{"compound": "Co-Pt-Ag-Al compound CoPtAgAl", "space_group": "P4mm", "method": "WC", "computed energy band gap [eV]": 0.00}
{"compound": "TaSi2C3", "space_group": "P3m1", "system": "-2.4% biaxial strain in the (0001) plane, other dimensions held", "method": "PBEsol", "computed energy band gap [eV]": 0.00}
{"compound": "K4Ag2AsBi", "space_group": "Amm2", "system": "+3% isotropic strain within the (001) plane", "method": "HSE06@PBE", "computed energy band gap [eV]": 1.51}
{"compound": "WMoS3Se", "system": "sheet", "method": "GFN1-xTB (tight binding)", "computed energy band gap [eV]": 1.71}
{"compound": "MoSSe", "space_group": "P-6m2", "system": "-1.6% strain applied along the [1-100] axis", "method": "GW (G0W0@PBEsol)", "computed energy band gap [eV]": 1.07, "measured": "MoSSe (P3m1): band gap = 1.96 eV (film, 1 layer, 13 K, scanning tunnelling spectroscopy)"}
{"compound": "Fe6SnGe2Si3", "space_group": "P3m1", "system": "+3.6% strain applied along the [0001] axis", "method": "PBEsol", "computed energy band gap [eV]": 0.00}
{"compound": "barium strontium titanium oxide (BaSrTi2O6)", "space_group": "P4/mmm", "method": "r2SCAN+rVV10", "computed energy band gap [eV]": 2.13, "measured": "Ba0.5Sr0.5TiO3 (alloy, Pm-3m): optical gap = 3.96 eV (film)"}
{"compound": "Tl6SiGeF14", "space_group": "Cmmm", "system": "+2.4% isotropic strain within the (100) plane", "method": "r2SCAN", "computed energy band gap [eV]": 3.87}
{"compound": "SrTiO3", "space_group": "Amm2", "system": "-0.8% uniaxial strain along [100]", "method": "HSE06", "remark": "doubtful: the cell may not be fully relaxed", "computed energy band gap [eV]": 3.45, "measured": "unstrained SrTiO3 (perovskite): band gap = 3.2 eV (approximate value)"}
{"compound": "hafnium zirconium titanium silicide (HfZrTi2Si4)", "space_group": "Pmmm", "system": "12 GPa", "method": "TPSS", "computed energy band gap [eV]": 0.00}
{"compound": "CsGeClI2", "space_group": "Pmm2", "method": "optB88-vdW", "computed energy band gap [eV]": 0.79}
{"compound": "GeSi3O8", "space_group": "C2", "system": "-1.2% isotropic strain within the (001) plane", "method": "HSE06@PBE", "computed energy band gap [eV]": 6.86}
{"compound": "Pb4SeTe3", "space_group": "R-3m", "system": "+3% uniaxial strain along [11-20], other dimensions held", "method": "HSE06", "computed energy band gap [eV]": 1.11}
{"compound": "GeSiO4", "space_group": "C2", "system": "+1.6% isotropic strain within the (001) plane", "method": "PBE0@PBE", "computed energy band gap [eV]": 7.03}
{"compound": "Pb3Sn3S5Se", "space_group": "Cm", "system": "-1.5% biaxial strain in the (001) plane", "method": "PBE0", "computed energy band gap [eV]": 0.35}
{"compound": "copper potassium selenide (Cu2KSe2)", "space_group": "I4/mmm", "method": "PBE", "computed energy band gap [eV]": 0.00}
{"compound": "BiSbO2Se2", "space_group": "Cmmm", "method": "PBE", "computed energy band gap [eV]": 0.00}
{"compound": "CsPbIBr2", "space_group": "P4/mmm", "method": "r2SCAN+D3(BJ)", "computed energy band gap [eV]": 1.73}
{"compound": "sodium iron tin oxide (NaFeSn2O6)", "space_group": "C2/c", "system": "nonmagnetic calculation", "method": "PBEsol", "computed energy band gap [eV]": 0.00}
{"compound": "Al2AsSb", "space_group": "R3m", "system": "+3% strain applied along the [11-20] axis", "method": "PBEsol", "remark": "doubtful: the gap is so narrow that the bands may be crossed or inverted", "computed energy band gap [eV]": 0.14}
{"compound": "4H-SiC", "space_group": "P63mc", "method": "r2SCAN", "computed energy band gap [eV]": 2.60, "measured": "band gap = 3.23 eV (4H, indirect)"}
{"compound": "indium gallium aluminum oxide (InGa2AlO6)", "space_group": "Cm", "method": "mBJ", "computed energy band gap [eV]": 4.44}
{"compound": "Ag", "space_group": "Fm-3m", "system": "7.5 GPa", "method": "PBE", "computed energy band gap [eV]": 0.00, "measured": "Ag (Fm-3m) at ambient pressure: band gap = 0 eV (a metal, no gap)"}
{"compound": "lanthanum aluminum oxide (LaAlO3)", "space_group": "P3m1", "method": "GW (G0W0@PBE)", "computed energy band gap [eV]": 3.72, "measured": "LaAlO3 (perovskite, R-3c): band gap = 5.6 eV"}
{"compound": "SiGe", "space_group": "P-6m2", "method": "GW (G0W0@PBE)", "computed energy band gap [eV]": 0.86, "measured": "Si0.5Ge0.5 (alloy, amorphous): optical gap = 1.45 eV (film, hydrogenated a-Si,Ge:H, about 50 at.% Ge, glow discharge, Tauc plot)"}
{"compound": "α-quartz GeO2", "space_group": "P3121", "method": "PW91", "computed energy band gap [eV]": 3.24, "measured": "band gap = 6.6 eV (hexagonal, quartz type)"}
{"compound": "marshite (CuI)", "method": "HSE06", "computed energy band gap [eV]": 2.64, "measured": "band gap = 2.95 eV (298 K)"}
{"compound": "B1 LaTe", "system": "-0.75% isotropic strain within the (110) plane", "method": "PBEsol", "computed energy band gap [eV]": 0.00, "measured": "unstrained LaTe (NaCl type, Fm-3m): band gap = 0 eV (a metal, no gap)"}
{"compound": "scandium gold oxide (ScAuO2)", "space_group": "R-3m", "system": "10 GPa", "method": "PBE0", "computed energy band gap [eV]": 3.09}
{"compound": "In2Ga2P3As", "space_group": "Pmm2", "method": "GLLB-SC", "computed energy band gap [eV]": 1.29}
{"compound": "CdInGaS4", "space_group": "P222", "method": "r2SCAN", "computed energy band gap [eV]": 2.00, "measured": "CdInGaS4 (phase not stated): band gap = 2.58 eV (single crystal, 20 K, indirect, optical absorption edge)"}
{"compound": "SnGe2O6", "space_group": "C2/c", "system": "+1% biaxial strain in the (001) plane, other dimensions held", "method": "HSE06@PBE", "computed energy band gap [eV]": 3.99}